At the r²SCAN level, PdAuSn (I4mm) (remark: doubtful) shows a mean Fermi velocity of 9.836 10⁵ m/s.

At the LDA (VWN) level, wurtzite beryllium oxide (-0.75% strain applied along the [0001] axis) shows a calculated smallest direct gap of 7.613 eV. Experimentally, unstrained BeO (wurtzite, P63mc) has a band gap of 10.6 eV.

According to PET-OMat-S (machine-learned potential), TiMoWAl (P4mm) has an elastic constant C44 of 97.94 GPa, a Poisson's ratio (Hill average) of 0.303, a longitudinal speed of sound in a polycrystal of 5.475 km/s, a transverse speed of sound in a polycrystal of 2.910 km/s and an elastic Debye temperature of 385.1 K.

According to HSE, Ga<sub>2</sub>Al<sub>2</sub>As<sub>3</sub>P (Cmm2) has a calculated band gap of 2.01 eV.

According to rev-vdW-DF2, TiPdGe (P-62m) has a volume of 15.8 Å³/atom. As measured, it has a volume of 15.52 Å³/atom (293 K, diffraction).

At the r²SCAN level, Ga<sub>2</sub>NSb (Pmc2<sub>1</sub>) shows a volume of 18.7 Å³/atom.

At the HSE level, Mg<sub>2</sub>Zn<sub>4</sub>Se<sub>4</sub>STe (P1) shows a calculated band gap of 2.71 eV.

At the GAM level, LuYO<sub>3</sub> (P2/m) shows a hole mass (harmonic mean over directions) of 0.899 m_e, a shear modulus (Hill average) of 34.46 GPa, a Young's modulus (Hill average) of 95.38 GPa, a highest zone-centre vibration of the computed cell of 574.5 cm⁻¹, a Poisson's ratio (Hill average) of 0.384 and a longitudinal speed of sound in a polycrystal of 4.936 km/s.

At the GGA-PBEsol level, MgCuCd<sub>2</sub>Se<sub>4</sub> (I-42m) shows a bulk modulus of 55 GPa.

According to HSE, InAl<sub>5</sub>AsSb<sub>5</sub> (P3m1) ((11-20) biaxial strain, ε<sub>∥</sub> = +3%, ε<sub>⊥</sub> = 0) has a calculated band gap of 0.82 eV.

According to r²SCAN, CsK2Bi (Fm-3m) has a volume of 42.5 Å³/atom.

At the PET-OMAD-S (machine-learned potential) level, MgPd<sub>2</sub>Zn<sub>3</sub> (P6/mmm) shows an elastic constant C44 of 45.61 GPa, a Poisson's ratio (Hill average) of 0.329, a longitudinal speed of sound in a polycrystal of 4.644 km/s, a transverse speed of sound in a polycrystal of 2.344 km/s and an elastic Debye temperature of 312.3 K.

According to HSEsol, Ba<sub>2</sub>As (Fm-3m) has a volume of 38.5 Å³/atom. Experimentally, Ba2As (I4/mmm) has a volume of 38.07 Å³/atom (diffraction).

At the rSCAN level, aluminum nitride (AlN) (R3m) (+1.6% strain applied along the [0001] axis) shows a volume of 10.5 Å³/atom. Measurements on unstrained AlN (P63mc) find a volume of 10.43 Å³/atom (diffraction).

At the r²SCAN50+SOC level, BeCu2SiTe4 (I-4) shows a volume of 24.9 Å³/atom.

According to r²SCAN, CaZn<sub>3</sub>SeTe<sub>3</sub> (R3m) has a calculated band gap of 1.81 eV.

According to HSE, strontium orthoplumbate (Sr<sub>2</sub>PbO<sub>4</sub>) (P2<sub>1</sub>/m) (same cell size and shape as Sr<sub>2</sub>GeO<sub>4</sub>) has a calculated band gap of 3.47 eV. Experimentally, Sr2PbO4 (Pbam) has an optical gap of 1.75 eV (roughly, at room temperature, by diffuse reflectance, on a powder).

At the rVV10 level, TlIn<sub>3</sub>H<sub>4</sub>S<sub>4</sub> (P1) (remark: without LO-TO splitting) shows a highest zone-center phonon frequency of 4266 cm-1.

At the HSE level, AlCu (P6/mmm) (uniaxially strained by +2.4% along [1-100], zero transverse strain) (remark: doubtful: differences from other cells or methods may come from unequal k-meshes, smearings or other settings; without LO-TO splitting) shows a highest zone-center phonon frequency of 335 cm-1.

According to HSE, c-titanium disulfide ([110]–[001] shear strain: +4.5%) has a calculated band gap of 0.00 eV. In experiments on TiS2 (P-3m1), the band gap is 0.3 eV (give or take 0.1, an indirect gap, at an unstated temperature, by angle-resolved photoemission, on a nearly stoichiometric sample).

According to PET-OMat-S (machine-learned potential), Al<sub>5</sub>P<sub>2</sub>As<sub>2</sub>Sb (R3m) has a volume of 23.6 Å³/atom.

According to r²SCAN, CaSbO<sub>2</sub>Cl (P2<sub>1</sub>/m) (-1% biaxial strain parallel to (001)) has a longest distance from O to its first shell of neighbours of 2.172 Å and a strain normal to the (001) plane of 0.738 %.

According to r²SCAN+rVV10, CdNiC<sub>2</sub>O<sub>6</sub> (R-3) (+2% biaxial strain parallel to (0001)) has a largest spin moment on one atom of 1.719 μB, an energy relative to the unstrained cell of 6.065 meV/atom and a mean in-plane stress, positive in tension of 4.837 GPa.

At the r²SCAN level, TiPd<sub>7</sub> (Fm-3m) (-1.5% biaxial strain parallel to (001)) shows a volume of 14.7 Å³/atom.